Simulation summary

MgLaAg2 [R-3m]; r²SCAN; cell volume per atom 24.0 Å³ per atom
Na2CuPS4 [I-4]; PBEsol; cell volume per atom 20.5 Å³ per atom
Sr4SnTe5 [R-3m]; HSE06; cell volume per atom 36.6 Å³ per atom
TiV2Ru [F-43m], external pressure of 9 GPa; PBEsol; cell volume per atom 13.0 Å³ per atom
MgCd3Te4 [P3m1]; PET-OMat-S (machine-learned potential); cell volume per atom 35.9 Å³ per atom
Zr2AgGa [Pmm2]; PBEsol; cell volume per atom 18.8 Å³ per atom
CdAlInSeTe3 [P1]; PET-OMat-S+D3(BJ) (machine-learned potential); cell volume per atom 31.4 Å³ per atom
SnHg4Se5 [I-4]; MACE-MPA-0 (machine-learned potential); cell volume per atom 32.8 Å³ per atom
VIr3 [Pm-3m], at 6 GPa; MS2; cell volume per atom 13.4 Å³ per atom [observed: VIr3 (Pm-3m) at ambient pressure: volume 13.85 Å³/atom (diffraction)]
Pd2CuSn [Fmmm]; PBEsol; cell volume per atom 15.0 Å³ per atom
ZnSiO3 [Pm-3m]; HSE06; cell volume per atom 8.5 Å³ per atom [observed: ZnSiO3 (C2/c): volume 11.05 Å³/atom (diffraction)]
AuMg3Zn2 [Amm2]; r²SCAN; cell volume per atom 17.2 Å³ per atom
2H-AlP, +1.6% biaxial strain parallel to (0001); AM05; cell volume per atom 20.9 Å³ per atom
Ga2S3 [I41md]; r²SCAN; cell volume per atom 24.4 Å³ per atom [observed: Ga2S3 (Cc): volume 21.34 Å³/atom (294 K, diffraction)]
Sr2AgAuCo2Si4 [C222]; r²SCAN; cell volume per atom 18.2 Å³ per atom
Ni2Co3 [I4/mmm]; LDA; cell volume per atom 10.2 Å³ per atom